Calculated properties

According to DFT-r2SCAN, CuGa2SbSe2 (space group I-4m2) has an optical reflectivity at a wavelength of 589 nm of 28.25 %, an index of refraction at 589 nm of 3.167, an imaginary refractive index (589 nm) of 0.541, an index of refraction at 193 nm of 1.524 and an imaginary refractive index (193 nm) of 2.311. According to BLYP, Ga3AlPAs3 (space group P3m1) ((10-10) plane strained biaxially by +2%) has a theoretical band gap of 0.62 eV. At the DFT-PBEsol level, Pb2CdS2Se (space group Imm2) shows an electron effective mass m* of 0.17 m_0. At the DFT-PBEsol level, Ti5Ir6Cu (space group Immm) shows a volume per atom of 14.3 Å³/atom. In experiments on Zn2GeO4 (R-3), a = 14.233, c = 9.526 Å (undoped, XRD Rietveld refinement). In experiments on unstrained Zn2GeO4 (hexagonal, R-3), the density is 4.82 g/cm³. According to DFT-HSE06, Zn2GeO4 (space group R-3) (-1% uniaxial strain parallel to [0001]) has an a of 14.35 Å, a c-axis lattice parameter of 9.456 Å, a theoretical density of 4.743 g/cm3, a mean NN distance of 1.806 Å, a shortest Zn–X distance (X in the first shell) of 1.943 Å and a first-shell Zn bond distance (max.) of 1.984 Å. At the DFT-PBEsol level, Cu3Ag3In2 (space group R-3m) ((10-10) plane strained biaxially by -1.5%) shows an average in-plane stress (tensile positive) of -1.998 GPa. At the vdW-DF2 level, Li2LaSi2 (space group P4/mmm) shows an electronic density of states near the Fermi level (within about 0.2 eV) of 0.552 states/eV per atom. According to CHGNet 0.3.0 (machine-learned potential), Np (space group P4/nmm) (+2% biaxial strain in the (001) plane) (remark: doubtful: it relaxed to a cell whose proportions differ from the given one's by over 8%; without LO-TO splitting) has a highest optical phonon frequency at Γ of 135 cm^-1. According to HSE12s, Hf2ZrTiN4 (space group Pmmm) has a theoretical band gap of 0.00 eV. According to DFT-r2SCAN, PbHg3SSe3 (space group P3m1) ((0001) plane strained biaxially by -4.5%) has a volume per atom of 29.3 Å³/atom. At the r²SCAN+rVV10 level, NbSn2S6 (space group C2/m) (+1.5% uniaxial strain parallel to [001]) shows an electronic density of states near the Fermi level (within about 0.2 eV) of 0.197 states/eV per atom. According to LAK, Pt3Al (space group Pm-3m) (under biaxial strain of +2% in the (111) plane, other dimensions fixed) has a theoretical band gap of 0.00 eV. At the PET-OMat-S (machine-learned potential) level, Ba5Sr3Ca2Zn2 (space group I4mm) (I4mm order with 53% unlike pairs) shows a ΔHf of -0.05 eV per atom. According to PBEsol+D3(BJ), CaAu2Se2 (space group P-3m1) (remark: doubtful: it includes the strain energy of another functional's geometry) has a ΔHf of -0.57 eV per atom. At the DFT-HSE06 level, Sr2TiO3F2 (space group P4/nmm) shows a volume per atom of 14.1 Å³/atom. In experiments on WC (P-6m2), the volume is 10.38 Å³/atom (300 K, diffraction). At the DFT-r2SCAN level, WC (space group P4/nmm) shows a volume per atom of 10.5 Å³/atom. According to mBEEF, SrMg2Sb2O8 (space group R-3) has a direction-averaged hole mass mh (harmonic mean) of 2.912 m_0. At the DFT-r2SCAN level, Nb4Ga3Al (space group Pmm2) shows a ΔHf of -0.40 eV per atom. According to AM05, KLa2MnO5 (space group Immm) (120° spin spiral) has a magnetic moment of 0.00 μ_B/atom. According to MS0, Pb2SnZnS4 (space group Pm) (at 8 GPa) has an electron effective mass m* of 0.39 m_0. At the TASK level, AuCu2GeTe4 (space group Aem2) shows an electronic density of states near the Fermi level (within about 0.4 eV) of 0.384 states/eV per atom. At the optPBE-vdW level, Fe5Co4Ni (space group P4/m) (applied [100]–[001] shear of +3%) shows an electronic density of states near the Fermi level (within about 0.2 eV) of 0.995 states/eV per atom, a spin polarisation in the vicinity of the Fermi level of -72.32 % and a largest single-site spin moment (m_max) of 2.663 Bohr magnetons. At the DFT-HSE06 level, Hf5FeAg4 (space group P4/mmm) (remark: doubtful: the cell isn't fully relaxed) shows a volume per atom of 19.2 Å³/atom. According to MACE-MPA-0 (machine-learned potential), Ge2ZrTiO6 (space group Pm) has a volume per atom of 14.1 Å³/atom.